DFT results

* InGaPAs [No. 6], -1.5% isotropic strain within the (100) plane: HSE06@PBE calculated smallest direct gap 1.094 eV
* HfSi5N8 [No. 82]: GGA-PBEsol (remark: doubtful) mean electron mass 0.82 m_e
* H2TaNbO6 [No. 15]: GGA-PBE hole mass (harmonic mean over directions) 1.843 m_e
* Dy2VAu2 [No. 127]: GGA-PBE lattice constant a 7.682 Å, lattice constant c 3.906 Å
* TaNbAsP [Imm2], -3.6% biaxial strain in the (010) plane, other dimensions held: SCAN calculated band gap 0.00 eV
* Li4SnSiP4 [No. 38]: PBE+D3(BJ) volume 17.4 Å³/atom
* SnSb2O4 [No. 166], under 1 GPa pressure: r²SCAN+D3(BJ) density of states at the Fermi level 0.167 states/eV per atom
* Ga2B2N3As [Pmm2], at 4 GPa: rVV10 longest distance from B to its first shell of neighbours 1.686 Å, change in volume -9.982 %
* ScTlS2 [No. 194]: PW91 hole mass (harmonic mean over directions) 0.340 m_e
* Se [No. 152]: PET-OMat-S+D3(BJ) (machine-learned potential) volume 25.3 Å³/atom; vs observed: volume 27.26 Å³/atom (diffraction)
* Hf3ZrO8 [No. 121]: revTPSS (remark: doubtful: it includes the strain energy of another functional's geometry) energy of formation -3.50 eV/atom
* PdAuSn8 [No. 21]: GGA-PBEsol lattice constant a 6.463 Å, lattice constant b 11.51 Å, lattice constant c 6.499 Å, density 8.608 g/cm³, mean distance to the nearest neighbour 2.794 Å
* elpasolite K2NaAlF6: GGA-PBE volume 14.2 Å³/atom; vs observed: volume 13.36 Å³/atom (diffraction)
* Fe2SbPSe6, sheet, on the lattice of Mn2SbPSe6: GGA-PBE calculated band gap 0.00 eV
* IrPdNi2Si2Ge2 [No. 6], +0.75% isotropic strain within the (001) plane: DFT-LDA calculated band gap 0.00 eV
* VMo3P4 [No. 25], +1% [001] uniaxial strain: GGA-PBE volume 14.4 Å³/atom
* Ga3AsSb2 [No. 44], at the lattice parameters of In3AsSb2: HSE (remark: doubtful: the step to a band edge, which was taken from another method's bands, may not hold here) calculated band gap 0.00 eV
* Co5Pd3 [No. 187], -0.5% [0001] uniaxial strain: GGA-PBE lattice constant a 2.643 Å, lattice constant c 16.80 Å, density 10.03 g/cm³, mean distance to the nearest neighbour 2.519 Å, shortest distance from Co to its first shell of neighbours 2.451 Å, longest distance from Co to its first shell of neighbours 2.643 Å
* CsHSO4 [P21/c], -1.5% biaxial strain in the (100) plane: HSE06@PBE calculated smallest direct gap 7.240 eV
* RbCoF3 [Pm-3m]: PET-OMat-S (machine-learned potential) volume 14.6 Å³/atom
* wurtzite CdSe, uniaxial [0001] strain of +1%, laterally clamped: HSE06@PBE calculated smallest direct gap 1.258 eV; vs observed: unstrained CdSe (P63mc): band gap 1.74 eV (300 K)
* ScBN2 [P3m1]: GGA-PBE (remark: doubtful) hole mass (harmonic mean over directions) 1.136 m_e
* KBiO2 [No. 166]: GGA-PBE energy of formation -1.29 eV/atom
* GeSi7 [Amm2], at 6 GPa: PET-OMAD-S (machine-learned potential) volume 19.1 Å³/atom
* Sn2OF2 [No. 12], -1.5% [001] uniaxial strain: GLLB-SC calculated band gap 4.06 eV
* MgO [No. 194]: DFT-LDA (remark: doubtful: it includes the strain energy of another functional's geometry) energy relative to the wurtzite structure 482.4 meV/atom
* ScBi2SbS6 [R3m]: PET-OMAD-S+D3(BJ) (machine-learned potential) lowest optical phonon at the zone centre (negative if imaginary) 25.95 cm⁻¹
* InGaZnO4 [No. 160], +1% isotropic strain within the (0001) plane: GGA-PBE mean electron mass 0.17 m_e; vs observed: unstrained InGaZnO4 (amorphous): electron mass 0.34 m_e
* Zr2TiGeO8 [No. 8], -1.2% isotropic strain within the (010) plane: GGA-PBEsol (remark: doubtful) mean electron mass 7.43 m_e
* GeSi3 [No. 160]: GW (G0W0 from PBE) calculated smallest direct gap 1.795 eV
* WMo2N3 [No. 12], C2/m configuration, 50% heteroatomic pairs: PET-OMAD-S (machine-learned potential) energy of formation -0.55 eV/atom
* Ba2Ag2CSe [No. 187]: revPBE+D3(BJ) energy of formation -0.02 eV/atom